Computed values

Zr8C7Sb2 [P-3m1, no. 164] by PBEsol -> V/N 15 A^3/atom
AgTaS3 [Pnma] by r²SCAN -> V/N 23 A^3/atom [experiment: AgTaS3 (Cmc21): volume 18.39 Å³/atom (diffraction)]